Simulation summary

When monoclinic Pb2Se2VO8Cl (space group P21, #4) (at a pressure of 4 GPa) is calculated with DFT (PBEsol), the volume is 14 Å³/atom. Experimentally, Pb2Se2VO8Cl (P21) at ambient pressure has a volume of 15.75 Å³/atom (293 K, diffraction).
When tetragonal YSc2N3 (space group P4/mmm, #123) is calculated with HSE06 hybrid DFT, the calculated band gap is 0.9 eV.